Calculated properties

| compound | space group | case | theory | result | observed |
|---|---|---|---|---|---|
| zinc-blende InP | F-43m | (110) surface, 12.6 Å film | HSE06@PBE | EA 4.01 eV | electron affinity = 4.4 eV ((110) face, derived from the photoelectric threshold) |
| PdFeSrGe2 | #119 | - | MACE-MPA-0 (machine-learned potential) | lowest optical-branch frequency at the BZ center (negative for an imaginary mode) 86.63 1/cm | - |